Computed values

Calculations on α-quartz silicon dioxide (0001) (film 9.2 angstroms in thickness) with HSE06@PBE yield a computed band gap of 5.41 eV. Experimentally, bulk SiO2 (hexagonal, P3121) has a band gap of 8.9 eV (direct).
With r2SCAN, we obtain for a (001) slab of galena (lead sulphide) (#225) (film 8.9 angstroms in thickness) a computed band gap of 1.18 eV. In the lab, bulk PbS (Fm-3m) shows a band gap of 0.41 eV (powder, diffuse reflectance).